DFT results

We ran PBEsol on cubic ordered KBr0.75Cl0.25 (Im-3m, #229) and found that its volume is 29.4 Å³/atom.
When hexagonal ScKO2 (P63/mmc, #194) (under 1.5 GPa) is calculated with PET-OMAD-S+D3(BJ) (machine-learned potential), the volume is 14.8 Å³/atom.
When tetragonal NbGe2 (I4/mmm, #139) is calculated with PBE, the volume is 16.6 Å³/atom.
We ran r2SCAN on rhombohedral ordered Mg0.5Zn0.5O (R-3m, #166) and found that its volume is 9.5 Å³/atom.
When high tridymite (SiO2) ((0001) plane strained biaxially by -1%) is calculated with Vashishta (force field), the volume is 16.9 Å³/atom. As measured, unstrained SiO2 (P63/mmc) has a volume of 15.23 Å³/atom (diffraction).
When triclinic SnSiGeO6 (P1, #1) is calculated with PBE, the volume is 15.2 Å³/atom.
We ran CHGNet 0.3.0+D3(BJ) (machine-learned potential) on matlockite-type LaOCl ((001) plane strained biaxially by -3%) and found that its volume is 18.9 Å³/atom. In experiments on unstrained LaOCl (P4/nmm), the volume is 19.47 Å³/atom (293 K, diffraction).
When Zr4Fe6AlSb (P-3m1) (no spin) is calculated with LDA, the volume is 14.3 Å³/atom.
We ran MACE-MPA-0 (machine-learned potential) on cubic ReO3 (uniaxial strain ε = -1% along [001]) and found that its volume is 13.5 Å³/atom. In experiments on unstrained ReO3 (Pm-3m), the volume is 13.02 Å³/atom (diffraction).
When trigonal InB2N2Sb (P3m1, #156) is calculated with rev-vdW-DF2, the volume is 12.2 Å³/atom.
When monoclinic Fe6ZnSi (P2/m, #10) (uniaxial strain ε = +1.6% along [100]) is calculated with PBE, the volume is 11.9 Å³/atom.
We ran r2SCAN on SnC7 (R3) and found that its volume is 7.8 Å³/atom.
When tetragonal CdSnSSe (P4/mmm, #123) is calculated with LDA, the volume is 22.5 Å³/atom.
We ran PBEsol on monoclinic ordered W0.5Mo0.5Ge0.5Si1.5 (Cm, #8) and found that its volume is 13.7 Å³/atom.
We ran PBE on tetragonal ordered Hf0.5Ti0.5Se2 (P-4m2, #115) and found that its volume is 22.8 Å³/atom.
We ran PBE on trigonal ordered Cd0.5Zn0.5Se (P3m1, #156) and found that its volume is 26.4 Å³/atom.
We ran PET-OMat-S (machine-learned potential) on MoCo (R-3m) (+1.5% biaxial strain in the (0001) plane) and found that its volume is 13.5 Å³/atom.
We ran PBE on cubic PbNdZnTaO6 (F-43m, #216) (under 10 GPa) and found that its volume is 12.4 Å³/atom.
We ran PBE on rhombohedral ordered Sc0.25Al0.25Ga0.5N (R3m, #160) ((0001) plane strained biaxially by +0.8%) and found that its volume is 10.0 Å³/atom.
When GaSb (I-4m2) (-1.5% uniaxial strain along [110]) is calculated with LAK, the volume is 25.1 Å³/atom.
When orthorhombic ordered Sn0.5Ge0.5O2 (Cmmm, #65) (uniaxial strain ε = +1.2% along [010]) is calculated with PBE+D3, the volume is 11.3 Å³/atom.
We ran MACE-MPA-0 (machine-learned potential) on Y2Sc2InN5 (I4mm) (-2% biaxial strain in the (001) plane) and found that its volume is 13.1 Å³/atom.
We ran MACE-MPA-0 (machine-learned potential) on rhombohedral ordered Sn0.2Ge0.4Si0.4 (R3m, #160) (under 1 GPa) and found that its volume is 24.0 Å³/atom.
We ran PET-OMAD-S (machine-learned potential) on trigonal InBiS2 (P3m1, #156) (under 6 GPa) and found that its volume is 23.4 Å³/atom.